Computed values

β-SnTe by DFT (PBE) → volume 33.4 Å³/atom; vs observed: volume = 31.55 Å³/atom (diffraction)
WPtS2Se2 (C2/m), pressurized to 1 GPa by rVV10 → volume 20.8 Å³/atom